Calculated properties

compound  symmetry  system  method  remark  result  expt.
hexagonal Laves phase CaMg2  -  -  DFT-PBE  -  atomic volume 28.3 Å3/atom  volume = 28.74 Å³/atom (293 K, diffraction)
(001) orthorhombic Ta2NbC3 surface  Immm  18.9 Å film  DFT (LDA)  doubtful: it includes the strain energy of another functional's geometry  E_surf 4.01 J/m²  -
rhombohedral scandium chloride  R-3  -  rVV10  doubtful: it includes the strain energy of another functional's geometry  enthalpy of formation -2.35 eV/atom  formation enthalpy = -225.44 kcal/mol (298 K, solution calorimetry)
(001) tetragonal Nb2VCN2 surface  I4/mmm  13.4 Å film  DFT-PBE  -  average nearest-neighbor distance 2.082 Å; vertical distance between the film's topmost and bottommost nuclei 11.12 Å; min. internuclear distance 1.977 Å  -
(10-10) lonsdaleite silicon surface  -  13.3 Å film, hydrogen-capped  PBE0@PBE  doubtful: differences from other cells or methods may come from unequal k-meshes, smearings or other settings  ionization potential (IP) 5.21 eV  -
BNbO4  I41/amd  (110) surface, 8.9 Å film  DFT-PBEsol  doubtful: it includes the strain energy of another functional's geometry  E_surf 1.57 J/m²  -
rocksalt lithium bromide  Fm-3m  -  DFT-PBEsol  -  length of lattice vector a 5.411 Å; crystallographic density Dx 3.641 g/cm3; average nearest-neighbor distance 2.705 Å; min. internuclear distance 2.705 Å  a = 5.501 Å (NaCl structure, 299 K), density = 3.464 g/cm³ (NaCl structure)
(001) tetragonal germanium dioxide surface  -  5.8 Å film  revTPSS  -  electron affinity 5.54 eV  -
trigonal In2GaN3  P3m1  Pb-for-Ga substitution (site 1 of 2), 1 in 6  PET-OMat-S (machine-learned potential)  -  substitution energy 2.23 eV  -
(010) monoclinic Ni2GeSi surface  P2_1/m  6.7 Å film  DFT-PBEsol  -  DOS within ~0.2 eV of EF 0.418 states/eV per atom  -
(001) cubic aluminum surface  Fm-3m  14.1 Å film  DFT-PBEsol  -  DOS within ~0.2 eV of EF 0.449 states/eV per atom  -
LiNiO2  I41/amd  (001) surface, 6.3 Å film  MACE-MPA-0 (machine-learned potential)  -  E_surf 1.22 J/m²  -
MnCo2Pd  P4mm  (110) surface, 3.9 Å film  DFT-PBE  -  DOS within ~0.2 eV of EF 1.183 states/eV per atom; DOS spin polarization near EF -65.12 %; maximum site-projected spin moment 3.742 μB  -
trigonal TaMoCN  P3m1  Ti-for-Ta substitution (next to 6 C), 1 in 8  SevenNet-l3i5 (machine-learned potential)  -  substitution energy -1.23 eV  -
trigonal HgZnS2  P3m1  neutral Hg vacancy defect (site 3 of 3), 36-atom cell, from the pure elements  DFT-PBEsol  doubtful: it includes the strain energy of another functional's geometry  energy of formation 2.68 eV  -
orthorhombic MgZnSiO4  I2_12_12_1  In-for-Zn substitution, 1 in 4  mBJ  doubtful  total spin moment per cell 1 μB; maximum site-projected spin moment 0.437 μB  -
cubic cesium hexafluorosilicate  Fm-3m  neutral F vacancy defect, 36-atom cell  DFT-r2SCAN  -  mean outward displacement of first-shell atoms from the defect site -0.038 Å; maximum host-atom displacement 0.042 Å  -
rhombohedral Ag2SiTeO6  R3  Ge-for-Si substitution, 1 in 4  DFT (LDA)  -  calculated maximum bandgap in the neighbourhood of the Fermi energy 0.501 eV; calculated HOMO-LUMO gap 0.351 eV  -
ilmenite cadmium metastannate  R-3  neutral O self-interstitial, 40-atom cell, from the pure elements  DFT-PBE  doubtful: it includes the strain energy of another functional's geometry  energy of formation 2.32 eV  -
yuanjiangite (AuSn)  -  -  AM05  -  DOS within ~0.4 eV of EF 0.337 states/eV per atom  -
monoclinic PtPdS4  P2/m  freestanding sheet, 2 layers  DFT (LDA)  -  ionization potential (IP) 5.64 eV  -
2H-tungsten ditelluride  -  freestanding sheet, 2 layers  revPBE  -  hole effective mass mh* harmonically averaged over directions 0.417 m₀  -
trigonal ScAlN2  P3m1  neutral Sc vacancy defect, 36-atom cell  DFT-PBE  doubtful  total spin moment per cell 3.001 μB  -
Na3LiH4  Pm-3m  -  DFT-PBE  -  electron effective mass 0.65 m₀  -